Simulation summary

| Formula | Symmetry | Case | Functional | Volume [Å³/atom] | measured |
|---|---|---|---|---|---|
| Hg5Zn3S7Se | P3m1 | -1% biaxial strain in the (11-20) plane | Stillinger-Weber (force field) | 23.1 | - |
| tetragonal NdZn2Ge2 | I4/mmm | at 0.5 GPa | MACE-MPA-0 (machine-learned potential) | 19.5 | - |
| orthorhombic WTiO4 | Cmmm | +2% strain applied along the [001] axis | GGA-PBE | 11.2 | - |
| trigonal HfSSe | P3m1 | - | rVV10 | 24.2 | - |
| trigonal Cu2AuIn2 | P3m1 | - | GGA-PBEsol | 17.5 | - |
| trigonal ordered PbS0.5Se0.5 | P3m1 | - | PET-OMat-S (machine-learned potential) | 35.2 | - |
| orthorhombic WC | Cmcm | - | GGA-PBEsol | 11.0 | WC (P-6m2): volume 10.32 Å³/atom (diffraction) |
| rhombohedral SrMgSe2 | R-3m | biaxially strained by +0.75% in the (0001) plane | GGA-PBEsol | 25.0 | - |
| CuPt-ordered InAs0.5Sb0.5 | - | - | PET-MAD-S 1.6 (machine-learned potential) | 31.6 | - |
| Sr2ZrSnO6 | P4/m | -0.5% biaxial strain in the (110) plane | GGA-PBEsol | 13.5 | - |
| L12 ScPd3 | - | - | r2SCAN+rVV10 | 15.6 | volume 15.79 Å³/atom (diffraction) |
| monoclinic BaO6BrCl | Cc | biaxially strained by +0.8% in the (010) plane | MACE-MPA-0+D3(BJ) (machine-learned potential) | 18.0 | - |